With LDA, we obtain for tetragonal As4Mo5 (I4/m) a D(E) averaged from about 0.4 eV below to about 0.4 eV above EF of 0.494 states/eV per atom.
With r2SCAN, we obtain for a neutral Mg interstitial in Cd3MgSe4 (R-3m) (32-atom cell) a D(E) averaged from about 0.4 eV below to about 0.4 eV above EF of 0.087 states/eV per atom.
Calculations on Si-site B in trigonal C2SiTa (P3m1) (doped with 25% boron) with PBEsol yield a D(E) averaged from about 0.4 eV below to about 0.4 eV above EF of 0.371 states/eV per atom.
Calculations on the orthorhombic IrPtSi2(100) surface (Pmn21) (thickness t = 7.1 Å) with r2SCAN yield a D(E) averaged from about 0.4 eV below to about 0.4 eV above EF of 0.411 states/eV per atom.
Calculations on Ni-site Au (site 2 of 3) in monoclinic Ni3PtSi4 (Pm) (doped with 16.7% gold) with PBEsol yield a D(E) averaged from about 0.4 eV below to about 0.4 eV above EF of 0.304 states/eV per atom.
Calculations on neutral antisite Si on the Ni sublattice in tetragonal CoNiSi2V2 (P-4m2) (simulation box of 24 atoms) with PBE yield a D(E) averaged from about 0.4 eV below to about 0.4 eV above EF of 0.765 states/eV per atom, a spin polarization near EF of 1.15 %, a M_tot per cell of 2.441 μ_B and a largest local magnetic moment (spin contribution) of 0.463 μ_B.
With PBEsol, we obtain for rhombohedral C2TaTi (R-3m) a D(E) averaged from about 0.4 eV below to about 0.4 eV above EF of 0.284 states/eV per atom.
With PBE, we obtain for a neutral Al vacancy in cubic Ag2AlLi (Fm-3m) (simulation box of 32 atoms) (remark: doubtful) a D(E) averaged from about 0.4 eV below to about 0.4 eV above EF of 0.281 states/eV per atom.
Calculations on Al-site Zn (next to 9 Al and 3 Co) in rhombohedral Al10CoMo (R-3) (doped with 2.5% zinc) with PBEsol yield a D(E) averaged from about 0.4 eV below to about 0.4 eV above EF of 0.450 states/eV per atom.
Calculations on hexagonal B4LaRu6Y (P6/mmm) with RPBE yield a D(E) averaged from about 0.4 eV below to about 0.4 eV above EF of 0.714 states/eV per atom.
With LDA, we obtain for orthorhombic Au4P4PbSi (Amm2) a D(E) averaged from about 0.4 eV below to about 0.4 eV above EF of 0.297 states/eV per atom.
Calculations on Co-site Zn (next to 8 Co and 4 Mn) in tetragonal Co6MnPt (P4/mmm) (doped with 16.7% zinc) with r2SCAN yield a D(E) averaged from about 0.4 eV below to about 0.4 eV above EF of 0.699 states/eV per atom, a spin polarization near EF of -71.20 %, a M_tot per cell of 13.17 μ_B and a largest local magnetic moment (spin contribution) of 3.489 μ_B.
With LDA, we obtain for a neutral Mg vacancy in rhombohedral MgY2 (R32) (simulation box of 24 atoms) a D(E) averaged from about 0.4 eV below to about 0.4 eV above EF of 1.302 states/eV per atom.
With PBE, we obtain for a 2D sheet of SbSe3TeV a D(E) averaged from about 0.4 eV below to about 0.4 eV above EF of 0.491 states/eV per atom, a spin polarization near EF of 41.03 % and a largest local magnetic moment (spin contribution) of 1.129 μ_B.
Calculations on N-site O (next to 3 Hf and 3 Zr) in rhombohedral CHf2N3Zr2 (R3m) (doped with 8.33% oxygen) with PBE yield a D(E) averaged from about 0.4 eV below to about 0.4 eV above EF of 0.283 states/eV per atom.
With PBEsol, we obtain for Ir-site Ni in tetragonal Al2IrRhRu2Ti2 (I4mm) (1 of 4 replaced) a D(E) averaged from about 0.4 eV below to about 0.4 eV above EF of 0.344 states/eV per atom.
With PBEsol, we obtain for a neutral interstitial C atom in hexagonal Si3Ta5 (P63/mcm) (simulation box of 32 atoms) a D(E) averaged from about 0.4 eV below to about 0.4 eV above EF of 0.464 states/eV per atom.
Calculations on monoclinic AgH2NaO2 (C2) with PBE (remark: doubtful) yield a D(E) averaged from about 0.4 eV below to about 0.4 eV above EF of 0.032 states/eV per atom.
With r2SCAN, we obtain for TbYGa4 (P6/mmm) (remark: doubtful) a D(E) averaged from about 0.4 eV below to about 0.4 eV above EF of 0.734 states/eV per atom and a spin polarization near EF of -49.00 %.
Calculations on a neutral Be-on-Si antisite in Be2YNbSi2 (P-3m1) (under +2% of biaxial strain in the (0001) plane (on the ordered crystal's own axes), 24-atom cell) with r2SCAN yield a D(E) averaged from about 0.4 eV below to about 0.4 eV above EF of 0.292 states/eV per atom.
With r2SCAN, we obtain for a neutral Al vacancy (site 3 of 5) in trigonal ordered W0.5Mo0.5Al5 (P312) (simulation box of 36 atoms) (remark: doubtful: the average over energy may be far from the value at the Fermi level itself, and can even change the other way) a D(E) averaged from about 0.4 eV below to about 0.4 eV above EF of 0.251 states/eV per atom.
With r2SCAN, we obtain for C1b AuMnSn a D(E) averaged from about 0.4 eV below to about 0.4 eV above EF of 0.291 states/eV per atom, a spin polarization near EF of 23.21 % and a largest local magnetic moment (spin contribution) of 4.221 μ_B. Measurements on AuMnSn (F-43m) find an ordered moment of 3.8 μB (for Mn).
With r2SCAN, we obtain for rhombohedral ordered In0.5Ga0.5Sb (R3m) a D(E) averaged from about 0.4 eV below to about 0.4 eV above EF of 0.039 states/eV per atom.
With revTPSS, we obtain for a neutral Hf vacancy (next to 6 C) in cubic C3Hf4N (Pm-3m) (simulation box of 32 atoms) a D(E) averaged from about 0.4 eV below to about 0.4 eV above EF of 0.244 states/eV per atom.
With PBE, we obtain for TaRe (Cmmm) a D(E) averaged from about 0.4 eV below to about 0.4 eV above EF of 0.567 states/eV per atom.
Calculations on orthorhombic Co3Ni3P4 (Pmm2) with LDA (remark: doubtful) yield a D(E) averaged from about 0.4 eV below to about 0.4 eV above EF of 0.423 states/eV per atom.
Calculations on Hf-site Nb (site 2 of 2) in orthorhombic HfO4W (Pmmm) (1 of 6 replaced) with PBE (remark: doubtful: the cells may differ in a second way, such as a distortion that only some of them made, so their differences needn't come from the stated change) yield a D(E) averaged from about 0.4 eV below to about 0.4 eV above EF of 0.491 states/eV per atom.
Calculations on orthorhombic Si2Zr (Cmcm) with PBE yield a D(E) averaged from about 0.4 eV below to about 0.4 eV above EF of 0.254 states/eV per atom.
Calculations on Zn-site In in cubic VZn3 (Pm-3m) (1 of 24 replaced) with r2SCAN+SOC yield a D(E) averaged from about 0.4 eV below to about 0.4 eV above EF of 0.461 states/eV per atom.
Calculations on Se-site S (site 2 of 3) in trigonal Pt2Se6Sn (P-3m1) (1 of 24 replaced) with optB88-vdW yield a D(E) averaged from about 0.4 eV below to about 0.4 eV above EF of 0.183 states/eV per atom.
With LDA, we obtain for trigonal HfN3TiZr (P3m1) a D(E) averaged from about 0.4 eV below to about 0.4 eV above EF of 0.333 states/eV per atom.
With LDA, we obtain for rhombohedral Ce2Ir9La (R3m) (remark: doubtful: the average over energy may be far from the value at the Fermi level itself, and can even change the other way) a D(E) averaged from about 0.4 eV below to about 0.4 eV above EF of 1.294 states/eV per atom.